DFT results

Task: estimate the r2SCAN result for CdHgZn2S4 (cadmium mercury zinc sulfide) (#8) (remark: without LO-TO splitting).
Answer: top zone-centre optical mode 317 cm⁻¹

Task: estimate the TM result for intermetallic ScAgZnAl (#216).
Answer: electronic DOS in a window of about ±0.2 eV centered on the Fermi energy 0.298 states/eV per atom and average Fermi velocity 8.032 10⁵ m/s

Q: What does r2SCAN give for CuTaN2 (P4/mmm)?
A: The ρ0λ within the basal plane is 8.452 10⁻¹⁶ Ω m² and the ρλ figure of merit for c-axis transport is 7.721 10⁻¹⁶ Ω m².

Q: What does HSE06 give for intermetallic CoIrAg (#107)?
A: The average volume per atom is 14.7 Å3/atom.

Task: estimate the PET-OMAD-S (machine-learned potential) result for CdMg5S5Se (#156) (remark: without LO-TO splitting).
Answer: top zone-centre optical mode 388 cm⁻¹

Q: What does GFN1-xTB (tight binding) give for B31 NiSi ((100) in-plane biaxial strain of +2%, no out-of-plane cell relaxation) (remark: doubtful: it relaxed to a cell whose proportions differ from the given one's by over 8%; without LO-TO splitting)?
A: The top zone-centre optical mode is 278 cm⁻¹.
As measured, NiSi (Pnma) has a highest zone-centre phonon of 398 cm⁻¹ (film, Raman scattering at room temperature).

Q: What does PBEsol give for MgV2S5O (#8) (remark: doubtful)?
A: The total (electronic + ionic) dielectric constant is 38.2.

Task: estimate the evGW@r²SCAN result for InHCl (#139) (under an applied pressure of 4 GPa).
Answer: calculated lowest direct band-gap energy E_dir 4.332 eV

Q: What does r²SCAN+D3(BJ) give for Rb2NbSeCl5 (#107)?
A: The min. optical phonon freq. at Γ (imag. as negative) is 23.73 cm⁻¹, the mean high-frequency relative permittivity is 3.514 and the direction-averaged n(0) is 1.875.

Q: What does rSCAN give for Pb4Se5S3 (Cm) (remark: doubtful: it includes the strain energy of another functional's geometry)?
A: The ΔEf is -0.09 eV per atom.

Task: estimate the revM06 result for Ca3ZnN2O (#123).
Answer: average volume per atom 15.6 Å3/atom

Q: What does r2SCAN give for Cd3Al3Sb3S2O (#8)?
A: The ΔEf is -0.67 eV per atom.

Task: estimate the r2SCAN result for Zn2SiGePAs3 (#1).
Answer: hole effective mass mh* harmonically averaged over directions 0.201 mₑ, frequency of the highest optical mode at Γ in the computed cell 444.4 cm⁻¹ and excess enthalpy over a mechanical mixture of C2 Zn2Si2PAs3 and C2 Zn2Ge2PAs3 0.186 meV atom⁻¹

Q: What does PBEsol give for ScAlN2 (I41/amd) (at 4 GPa) (remark: without LO-TO splitting)?
A: The top zone-centre optical mode is 645 cm⁻¹.

Q: What does TPSS give for YNiAs (yttrium nickel arsenide) (#194)?
A: The ΔEf is -1.08 eV per atom.

Task: estimate the AM05 result for AgAuTlBiCl6 (#146).
Answer: average volume per atom 29.4 Å3/atom

Task: estimate the r2SCAN result for Si3Ge2Sn (#119) ([001] axis strained by -3.6%, remaining dimensions unchanged).
Answer: average nearest-neighbor distance 2.408 Å, shortest bond length from Sn to its first coordination sphere 2.556 Å and longest Sn bond length in the first coordination shell 2.556 Å

Task: estimate the PBEsol result for BaNdN (P4/nmm).
Answer: a 4.382 Å, lattice parameter c 8.681 Å, crystal density 5.889 g/cm³, average nearest-neighbor distance 2.754 Å and mean separation ⟨d⟩ between neodymium and its 4 closest neighbors 2.342 Å

Task: estimate the HSE06 result for intermetallic TiAuGa (#216).
Answer: calculated lowest direct band-gap energy E_dir 1.381 eV

Task: estimate the evGW0@PBEsol result for YAuTe2 (yttrium gold telluride) (#166).
Answer: calculated lowest direct band-gap energy E_dir 2.275 eV

Task: estimate the r2SCAN result for intermetallic MgPd2Al (#225).
Answer: average volume per atom 14.8 Å3/atom

Task: estimate the HSE06 result for CaLaCu2As2 (calcium lanthanum copper arsenide) (#164) (lattice fixed to that of CaLaPd2As2).
Answer: min. optical phonon freq. at Γ (imag. as negative) 85.55 cm⁻¹

Task: estimate the LDA result for rock-salt HgS (Fm-3m).
Answer: average volume per atom 19.9 Å3/atom
As measured, HgS (F-43m) has a volume of 25.05 Å³/atom (diffraction).

Task: estimate the AM05 result for YSnSb2 (yttrium tin antimonide) (#123).
Answer: calculated bandgap energy 0.00 eV